First-principles data

r2SCAN gives ZrO₂ (space group Pca2₁, No. 29) (biaxially strained by -1% in the (001) plane) an average volume per atom of 11 A^3/atom. As measured, unstrained ZrO2 (Pca21) has a volume of 11.28 Å³/atom (diffraction). PBEsol gives Co₃Pt₃Al₂ (space group Fmmm, No. 69) (AFM, alternating (001) planes) an average volume per atom of 13 A^3/atom. r2SCAN gives ordered Sn₀.₃Ge₀.₄Si₀.₃ (space group Cm, No. 8) (biaxially strained by +2% in the (112̄0) plane) a maximum first-shell Sn–neighbour separation r_max of 2.698 Å and a strain perpendicular to the (112̄0) plane of -1.039 %. PBE gives TaMo (space group Cmmm) a DOS within ~0.2 eV of EF of 0.733 states/eV per atom and a Fermi velocity averaged over the Fermi surface of 6.397 10⁵ m/s.